{"compound": "UCoNiSi2", "space_group": "P4/nmm", "method": "r²SCAN", "V/N [Å³ per atom]": 14.8}
{"compound": "BaCo2Al9", "space_group": "P6/mmm", "method": "r²SCAN", "V/N [Å³ per atom]": 17.7}
{"compound": "BaB2S4", "space_group": "Cc", "method": "r²SCAN", "V/N [Å³ per atom]": 23.2, "lab value": "volume = 20.99 Å³/atom (diffraction)"}
{"compound": "barium zirconium osmium oxide Ba₃Zr₂Os₂O₁₂", "space_group": "P4̄m2, tetragonal", "method": "r²SCAN", "V/N [Å³ per atom]": 14.1}
{"compound": "Hg2CdO2(SeO4)", "space_group": "P-1", "method": "r²SCAN", "V/N [Å³ per atom]": 15.6, "lab value": "volume = 15.30 Å³/atom (diffraction)"}
{"compound": "cesium lithium chloride CsLiCl₂", "space_group": "P4̄m2, tetragonal", "method": "r2SCAN+rVV10", "V/N [Å³ per atom]": 27.0}
{"compound": "sodium europium titanium oxide NaEuTiO₄", "space_group": "P4/nmm, tetragonal", "method": "r²SCAN", "V/N [Å³ per atom]": 12.7}
{"compound": "lithium nickel iron oxide Li₄Ni₃FeO₈", "space_group": "C2/m, monoclinic", "method": "r²SCAN", "V/N [Å³ per atom]": 8.5}
{"compound": "K2S2O7", "space_group": "C2", "method": "r²SCAN", "V/N [Å³ per atom]": 16.5, "lab value": "K2S2O7 (C2/c): volume = 14.95 Å³/atom (diffraction)"}
{"compound": "Ca-Pt-Sn compound CaPtSn", "space_group": "Pnma, orthorhombic", "method": "r²SCAN", "V/N [Å³ per atom]": 22.4}
{"compound": "NiTa2Se2S3", "space_group": "C2/m", "method": "r2SCAN+rVV10", "V/N [Å³ per atom]": 18.6}
{"compound": "Zn₅Te₄S", "space_group": "I4̄m2, tetragonal", "method": "r2SCAN+rVV10", "V/N [Å³ per atom]": 26.2}